Compound & Space group & observed & Theory & Volume [Å³/atom] \\
\hline
MgTiFe$_{4}$ & F-43m & - & DFT-r2SCAN & 13.6 \\
V$_{6}$O$_{7}$F$_{5}$ & P1 & - & r2SCAN+U & 10.8 \\
Ba$_{5}$Y$_{8}$Ni$_{4}$O$_{21}$ & I4/m & - & r2SCAN+U & 14.1 \\
La$_{2}$Pd$_{3}$Zn$_{2}$ & C2/m & - & DFT-r2SCAN & 20.6 \\
Ba$_{2}$PtAs$_{2}$ & C2/m & - & r2SCAN+rVV10 & 28.5 \\
Co3Ni2Pt4 & C2/m & - & DFT-r2SCAN & 13.0 \\
Ti$_{2}$FeCo & P4/mmm & - & DFT-r2SCAN & 13.3 \\
L21 Pd$_{2}$MnSb & - & volume 16.48 Å³/atom (diffraction) & DFT-r2SCAN & 16.7 \\
In8Bi & I4/mmm & - & DFT-r2SCAN & 27.3 \\
CaLaY$_{2}$ & P4mm & - & DFT-r2SCAN & 37.0 \\
Rb$_{3}$Y$_{2}$NpTe$_{6}$ & C2/m & - & r2SCAN+rVV10 & 37.5 \\
LaY$_{2}$Se$_{4}$ & Cmcm & - & r2SCAN+rVV10 & 26.9 \\
La4ZnC & C2/c & - & DFT-r2SCAN & 29.8 \\
CaRhAu & Imma & - & DFT-r2SCAN & 19.2 \\
Sr$_{5}$Bi$_{3}$O$_{12}$ & P-1 & - & DFT-r2SCAN & 15.4 \\
K$_{6}$MnF$_{8}$ & Fm-3m & - & r2SCAN+U & 19.2 \\
La$_{4}$Pd$_{12}$Ga & Im-3m & - & DFT-r2SCAN & 18.7 \\
NaFeTc$_{2}$O$_{8}$ & C2/m & - & r2SCAN+U & 14.8 \\
C$_{15}$H$_{18}$Br$_{3}$ClO$_{3}$ & C2 & - & r2SCAN+rVV10 & 10.8 \\
Sr$_{4}$N$_{2}$Br & R-3m & - & r2SCAN+rVV10 & 26.5 \\
Ti$_{3}$NbB$_{4}$ & Pm & - & DFT-r2SCAN & 10.8 \\
Cs$_{2}$CeHo$_{2}$Se$_{6}$ & C2/m & - & r2SCAN+rVV10 & 34.4 \\
RbInP$_{2}$S$_{7}$ & C2 & - & r2SCAN+rVV10 & 25.1 \\
K$_{3}$Ac(PO$_{4}$)$_{2}$ & P2$_{1}$/m & - & DFT-r2SCAN & 15.1 \\
Sc2Ir6B & Fm-3m & - & DFT-r2SCAN & 14.3 \\
USm₂K₂Se₆ & C2/m & - & r2SCAN+rVV10 & 32.0 \\
LiBaB$_{9}$O$_{15}$ & R3c & volume 11.54 Å³/atom (diffraction) & DFT-r2SCAN & 11.5 \\
GaSn & Pmmn & - & DFT-r2SCAN & 23.4 \\
Na$_{4}$Mg(SCN)$_{6}$ & P-31c & volume 19.66 Å³/atom (diffraction) & DFT-r2SCAN & 19.3 \\
Na$_{2}$AgSrBr$_{5}$ & Cmc2$_{1}$ & - & r2SCAN+rVV10 & 31.4 \\
Ga$_{2}$AlTe$_{3}$ & C2/m & - & r2SCAN+rVV10 & 30.8 \\
C$_{14}$H$_{18}$Cl$_{2}$N$_{2}$O$_{2}$ & P-1 & volume 9.72 Å³/atom (104 K, diffraction) & r2SCAN+rVV10 & 9.1 \\